crystal, space group, method, remark, formation energy [eV atom⁻¹], expt.
trigonal SnSi₂, #156, DFT-r2SCAN, -, 0.16, -
cubic CsSrI₃, #221, DFT-PBE, -, -1.78, -
gamma-GaSe, #160, RPBE+D3, -, -0.62, GaSe (phase not stated): formation enthalpy -38.5 kcal/mol (298 K)
tetragonal Mg₂LaTaO₆, #123, DFT-PBEsol, -, -1.99, -
trigonal AlBAs₂, #164, PBE+D3(BJ), -, 0.19, -
C15 ZrFe₂, -, MACE-MPA-0 (machine-learned potential), -, -0.29, "formation enthalpy -75 kJ/mol (298.15 K, value recommended from a review of earlier thermodynamic measurements)"
cubic VFe₂Al, #225, SevenNet-l3i5 (machine-learned potential), -, -0.47, -
trigonal GeSi₅, #156, RPBE, -, 0.01, -
rhombohedral ordered Zn₀.₅Cd₀.₅CO₃, #148, DFT-r2SCAN, -, -1.56, -
Li4InH4, I4/m, PET-OMat-S (machine-learned potential), -, -0.24, -
rhombohedral Ba₂LaTaO₆, #148, DFT-r2SCAN, -, -3.38, -
tetragonal Sr₂SnRuO₆, #123, DFT-r2SCAN, doubtful: it includes the strain energy of another functional's geometry, -2.25, -
MgZnHf2O6, R3, DFT (LDA), -, -3.19, -
Ag2IBr, Imm2, revTPSS, doubtful: it includes the strain energy of another functional's geometry, -0.20, -
orthorhombic BiNbO₄, #65, MACE-MPA-0 (machine-learned potential), -, -2.12, -
orthorhombic LuScInN₃, #44, DFT-PBE, doubtful: it includes the strain energy of another functional's geometry, -1.13, -
YAl3O6, C2/m, DFT-r2SCAN, doubtful: it includes the strain energy of another functional's geometry, -3.30, -
CuHfTiP3, Pmm2, DFT-PBEsol, -, -0.79, -
trigonal Ca₂GeO₄, #164, DFT-PBEsol, -, -2.47, -
monoclinic Hf₂ZrWN₄, #10, DFT-PBEsol, -, -1.50, -
w-BN, -, DFT-r2SCAN, -, -1.34, "formation enthalpy -263.2 kJ/mol, or -1.364 eV/atom (powder, 298.15 K, fluorine bomb calorimetry)"
rhombohedral LaBiAl₂O₆, #155, MACE-MPA-0 (machine-learned potential), -, -2.83, -
tetragonal Pb₂TiRuO₆, #87, DFT-r2SCAN, -, -1.84, -
cubic Sr₂VReS₆, #225, DFT-PBEsol, -, -1.03, -
Sb2TlP3, P-6m2, WC, -, 0.32, -
orthorhombic ErCrSb₃, #57, DFT-PBE, -, -0.39, -
tetragonal ordered In₀.₅Ga₀.₂₅Al₀.₂₅N, #82, DFT-r2SCAN, -, -0.59, -
cubic TaWMo₂, #225, DFT-PBE, -, -0.14, -
monoclinic ordered Si₁.₅Ge₁.₅N₄, #5, MACE-MPA-0 (machine-learned potential), -, -0.53, -
orthorhombic TlAlZr₂O₆, #38, DFT-PBE, doubtful: it includes the strain energy of another functional's geometry, -2.63, -
SnGeBi2Sb2S8, P2, MACE-MPA-0 (machine-learned potential), -, -0.22, -
Hf5MoC4, P-3m1, DFT-PBEsol, -, -0.60, -